Calculated properties

KVP in P4/nmm was studied in DFT (r2SCAN), where its maximum local magnetic moment equals 1.15 μB, its saturation magnetization equals 0.00 T, its absolute value of the spin polarization at E_F equals 0.0 % and its energy advantage of parallel spin alignment over the best alternative arrangement equals -59 meV per magnetic atom.
EuZnSbH in P4/nmm was studied in DFT (r2SCAN), where its ΔH_f equals -0.7 eV/atom.
Fe3N2 in Pnma was studied in DFT (r2SCAN) (remark: the magnetic order is undecided), where its magnetization M equals 1.7 μB/atom.
Within DFT (r2SCAN), MnFeSiN3 in Cc is found to have a maximum local magnetic moment of 3.45 μB, a saturation magnetization of 0.00 T and an energy advantage of parallel spin alignment over the best alternative arrangement of -541.5 meV per magnetic atom.
RhTaO4 in I41md was studied in DFT (PBE), where its ΔH_f equals -1.9 eV/atom.
K2VO3 in Cmcm was studied in r2SCAN+U, where its calculated density equals 3.18 g/cm^3.
Within r2SCAN+D4, (ICl3O)(Cl2) in Cm is found to have a magnetization M of 0.0 μB/atom.
MnGeN2 in P-4m2 was studied in DFT (PBEsol), where its maximum local magnetic moment equals 3.18 μB, its saturation magnetization equals 0.00 T and its energy advantage of parallel spin alignment over the best alternative arrangement equals -726 meV per magnetic atom. Measurements on MnGeN2 (phase not stated) find an ordered moment of 4.8 μB (for Mn, 4.2 K).
ReCo2Be20 in Fd-3m was studied in DFT (r2SCAN), where its magnetization M equals 0.0 μB/atom.
Ba3Gd2Th5As10 in P-3m1 was studied in r2SCAN+rVV10, where its ΔH_f equals -1.6 eV/atom.
CoMnO2(OH)2 in Fdd2 was studied in r2SCAN+U, where its calculated density equals 4.78 g/cm^3 and its formation energy with respect to competing phases equals 30 meV/atom.
RbAuSe in Cmcm was studied in r2SCAN+rVV10, where its atomic volume equals 31 A^3/atom. As measured, RbAuSe (Cmcm) has a volume of 31.76 Å³/atom (diffraction).